Simulation summary

CaMgSc4O8 (space group R3m)
functional: HSE06
calculated maximum gap around the Fermi energy: 5.674 eV
calculated energy gap between occupied and unoccupied states: 5.674 eV

KRh2As2 (space group I4/mmm), (101) surface, 11.4 Å film
functional: MS0
remark: doubtful: it includes the strain energy of another functional's geometry
E$_{surf}$: 0.98 J/m²

black zinc diphosphide
functional: DSH+SOC
calculated maximum gap around the Fermi energy: 1.465 eV
calculated energy gap between occupied and unoccupied states: 1.465 eV
lab value: band gap = 1.6 eV (beta, monoclinic, exciton optical spectroscopy)

trigonal PdNiCuIn$_{2}$ (space group P3m1), $\mathrm{Ag_{Pd}}$ (next to 4 Cu, 4 In and 3 Ni), 16.7% Ag doping
functional: r2SCAN
electronic density of states near the Fermi level (within about 0.4 eV): 0.459 states/eV per atom

trigonal SrCoSeO$_{6}$ (space group P312)
functional: PBEsol
electronic density of states near the Fermi level (within about 0.2 eV): 0.483 states/eV per atom
spin polarisation near the Fermi level: -98.49 %
arithmetic mean of the Voigt and Reuss shear moduli: 52.47 GPa
Hill-averaged Young's modulus: 137.1 GPa
stiffness matrix element C11: 249.1 GPa
stiffness matrix element C12: 112.7 GPa

monoclinic Pd$_{5}$Zn (space group C2/m)
functional: HSE06
calculated energy band gap: 0.00 eV

2H-molybdenum disulphide (space group P6$_{3}$/mmc), $\mathrm{Gd_{Mo}}$, substitution level 1/8
functional: RS-DDH
remark: doubtful
total spin magnetic moment of the cell: 9.5 μ_B
largest atomic spin magnetic moment: 6.963 μ_B

V6GeAs (space group Pm-3)
functional: HSE06
calculated energy band gap: 0.00 eV

In2PSb (space group P-3m1), (10-10) surface, 3.4 Å film
functional: HISS
calculated energy band gap: 0.00 eV

tetragonal SrCuBi (space group P4/nmm), $\mathrm{Ba_{Sr}}$, 25% Ba doping
functional: OFR2
electronic density of states near the Fermi level (within about 0.4 eV): 0.122 states/eV per atom

orthorhombic ordered InP$_{0.5}$As$_{0.5}$ (space group Pmn2$_{1}$)
functional: r2SCAN
calculated maximum gap around the Fermi energy: 0.413 eV
calculated energy gap between occupied and unoccupied states: 0.413 eV

tetragonal Cd$_{2}$Hg$_{3}$Zn$_{3}$Te$_{8}$ (space group P$\bar{4}$), $\mathrm{Sb_{Zn}}$ (site 2 of 2), substitution level 1/6
functional: GAM
calculated energy gap between occupied and unoccupied states: 0.000 eV